[mBJ] Cl12SrTa2 (space group I-42d): calculated mBJ band gap indirectness (E_dir − E_g) = 0.03 eV
[PBEsol, from the optical spectrum] CaCu3Ga2 (space group Cmmm), wavelength: 555, thickness: 10: plasma frequency ω_p of the free electrons = 6.30 eV
[r²SCAN] CLa2Se (space group R-3m): average volume per atom = 24.9 Å³ per atom
[r²SCAN+rVV10] Ag2Se (space group P21/c): average volume per atom = 19.8 Å³ per atom [expt.: Ag2Se (P212121): volume 19.86 Å³/atom (290 K, diffraction)]
[the Bethe-Salpeter equation (on r²SCAN's bands)] KCl3·2H2O (space group P-1), gap: HSE06: BSE-calculated electron–hole binding energy of the lowest-lying spin-singlet exciton = 2.401 eV, energy of the first bright exciton relative to the lowest singlet exciton = 1182 meV, total oscillator strength of the first bright excitonic transition = 0.15 per nm³, f_osc (first bright exciton, optimal polarization) = 0.5 per nm³, exciton singlet–triplet splitting = 605.9 meV
[r²SCAN] PdPtSn2 (space group P-3m1): total magnetic moment per atom = 0.00 μB/atom
[r²SCAN] Na5PbH (space group C2/m): formation energy per atom = -0.18 eV atom⁻¹
[r²SCAN] AgO3Ta (space group R-3c): ρ = 9.23 g/cm^3, cohesive energy per atom = 6.10 eV atom⁻¹ [expt.: AgO3Ta (perovskite type): density 9.244 g/cm³ (X-ray cell volume)]